DFT results

MnPtGa2 [P4/mmm] was studied in PBEsol (remark: not the ground state), where its net magnetization equals 0.55 μB per atom.
Within PBEsol, ReFeCoGe [F-43m] (remark: without LO-TO splitting) is found to have a highest Γ-point phonon frequency of 222 cm⁻¹.
Within PBEsol+SOC, MnAl3 [P4_2/mnm] (+1.6% biaxial strain in the (001) plane, other dimensions held) is found to have a net magnetization of 0.25 μB per atom.
Within PBEsol+D3(BJ), Cu2AsCl [P3m1] (at 3 GPa) is found to have a DOS within ~0.2 eV of EF of 0.323 states/eV per atom and an average Fermi velocity of 5.649 10⁵ m/s.
Within r²SCAN, MoCu3 [P6_3/mmc] is found to have a DOS within ~0.2 eV of EF of 0.746 states/eV per atom and a ΔE relative to Pmmn of 1.70 meV/atom.
Within B1WC, As4SeO7 [P-1] is found to have a calculated lowest direct bandgap of 3.640 eV.
Within r²SCAN, Ti5In4Ga [P4/mmm] (-1.5% uniaxial strain along [110]) is found to have an a-axis length of 2.931 Å, a cell parameter along the c axis of 21.14 Å, a calculated density of 7.026 g cm⁻³, a mean nearest-neighbour distance of 2.878 Å, a shortest bond length from Ti to its first coordination sphere of 2.754 Å and a longest center-to-vertex distance in the Ti coordination polyhedron of 3.049 Å.
TaSi4C5 [P3m1] was studied in PET-MAD-S 1.6 (machine-learned potential) (remark: doubtful: the cell is unstable against strain in DFT), where its elastic stiffness c44 equals 106.9 GPa, its Hill-averaged Poisson ratio equals 0.220, its longitudinal acoustic velocity (polycrystalline average) equals 8.672 km s⁻¹, its aggregate shear-wave velocity VS equals 5.195 km s⁻¹ and its Debye temperature ΘD from the average sound velocity equals 767.3 K.
Within PBEsol, RbAgC2 [P4_2/mmc] is found to have an arithmetic mean of the Voigt and Reuss shear moduli of 12.42 GPa, a Hill Young's modulus EH of 32.16 GPa, an elastic stiffness c11 of 160.4 GPa, an elastic stiffness c12 of 4.22 GPa and an elastic stiffness c13 of 5.82 GPa.
Al4TeSeS2 [P1] was studied in rev-vdW-DF2, where its ΔEf equals -0.76 eV atom⁻¹.
Within PBEsol, Fe2Si (diiron silicide) [P-3m1] (+0.8% uniaxial strain along [0001]) is found to have an a-axis length of 3.877 Å, a cell parameter along the c axis of 4.816 Å, a calculated density of 7.403 g cm⁻³, a mean nearest-neighbour distance of 2.361 Å, a shortest bond length from Fe to its first coordination sphere of 2.343 Å and a longest center-to-vertex distance in the Fe coordination polyhedron of 2.421 Å. As measured, unstrained Fe2Si (P-3m1) has a = 3.978, c = 5.069 Å (single crystal, single-crystal X-ray diffraction). As measured, unstrained Fe2Si (phase not stated) has a density of 7 g/cm³.
infinite-layer SrCuO2 [P4/mmm] (+1.5% uniaxial strain along [001], other dimensions held) was studied in r²SCAN, where its mean nearest-neighbour distance equals 2.120 Å, its shortest bond length from O to its first coordination sphere equals 1.953 Å and its longest center-to-vertex distance in the O coordination polyhedron equals 1.953 Å.
TaS2 (tantalum disulphide) [Fmm2] (on the lattice of TaSe2) was studied in r²SCAN+D3(BJ), where its mean nearest-neighbour distance equals 2.500 Å and its mean S-site bond distance (CN = 3) equals 2.504 Å.
Sc4FeZn3 [P4/mmm] was studied in PBEsol, where its DOS within ~0.2 eV of EF equals 0.779 states/eV per atom, its arithmetic mean of the Voigt and Reuss shear moduli equals 46.36 GPa, its Hill Young's modulus EH equals 119.2 GPa, its elastic stiffness c11 equals 148.4 GPa, its elastic stiffness c12 equals 59.02 GPa and its elastic stiffness c13 equals 75.24 GPa.
Within PBEsol, Zr2WRu3Si3 [Amm2] is found to have a mean atomic volume of 14.9 A^3/atom.
Within PET-OMat-S (machine-learned potential), PbSi7C2 [Cm] is found to have a lowest zone-centre optic mode frequency (negative when imaginary) of 86.62 cm⁻¹.
LuNiGa5 [P4/mmm] (+1.5% biaxial strain in the (001) plane) was studied in HSE06, where its mean atomic volume equals 17.3 A^3/atom.
Pd4SnSb [P4mm] was studied in HSE06, where its calculated band gap Eg equals 0.00 eV.
Within r²SCAN, Mn3Si2Te6 (manganese silicon telluride) [P-31c] (at 1.5 GPa) (remark: not the ground state) is found to have a DOS within ~0.4 eV of EF of 0.337 states/eV per atom, a spin polarisation in the vicinity of the Fermi level of 15.52 % and a maximum site-projected spin moment of 4.211 μ_B. As measured, Mn3Si2Te6 (P-31c) at ambient pressure has an ordered moment of 4.2 μB (single crystal, for Mn, 4 K, single-crystal neutron diffraction).
Within r²SCAN+rVV10, AgAlS2 [Pna21] is found to have a calculated lowest direct bandgap of 2.596 eV. In experiments on AgAlS2 (chalcopyrite, I-42d), the band gap is 3.13 eV.
Within WC, Pd7Ge [Fm-3m] is found to have a DOS within ~0.2 eV of EF of 1.327 states/eV per atom.
Ag5Al7 [Amm2] was studied in r²SCAN, where its mean atomic volume equals 16.4 A^3/atom.
NiSiP2 [P-4m2] was studied in GAM, where its lowest zone-centre optic mode frequency (negative when imaginary) equals 165.2 cm⁻¹.
Within r²SCAN+D3(BJ), ZnSeO4 (zinc selenate) [I4_1/a] (+0.75% uniaxial strain along [100]) is found to have a mean atomic volume of 11.4 A^3/atom.
Within PBEsol, In3AlGa2N3Sb3 [P31m] (remark: without LO-TO splitting) is found to have a highest Γ-point phonon frequency of 682 cm⁻¹.
Rh3ReAs4 [Pm] (+2% biaxial strain in the (001) plane) was studied in HSEsol, where its calculated band gap Eg equals 0.00 eV.
Fe2B [I4/mcm] (+2.4% biaxial strain in the (001) plane) was studied in r²SCAN+rVV10 (remark: doubtful), where its mean atomic volume equals 9.3 A^3/atom. Measurements on unstrained Fe2B (I4/mcm) find a volume of 9.24 Å³/atom (diffraction).
β-cristobalite silicon(IV) oxide [I-42d] (+2.4% biaxial strain in the (100) plane) was studied in PET-MAD-S 1.6 (machine-learned potential), where its mean atomic volume equals 15.7 A^3/atom. As measured, unstrained SiO2 (P3221) has a volume of 12.55 Å³/atom (diffraction).
Within r²SCAN, LaFe3Ge2 [P6_3/mmc] (no spin) is found to have an a-axis length of 3.977 Å, a cell parameter along the c axis of 14.10 Å, a calculated density of 7.766 g cm⁻³ and a mean nearest-neighbour distance of 2.451 Å.
Within PET-OMat-S (machine-learned potential), LaIrC2 [P4_1] is found to have a lowest zone-centre optic mode frequency (negative when imaginary) of 40.49 cm⁻¹.
Within PET-OMat-S (machine-learned potential), Au5AsS4 [P-1] (remark: doubtful: it relaxed to a cell whose proportions differ from the given one's by over 8%) is found to have a ΔEf of 0.04 eV atom⁻¹.
Within LDA, Hg3Bi2S2Cl8 [C2/m] (+1.6% biaxial strain in the (100) plane, other dimensions held) (remark: doubtful) is found to have a mh* (harmonic average over directions) of 3.266 m_e.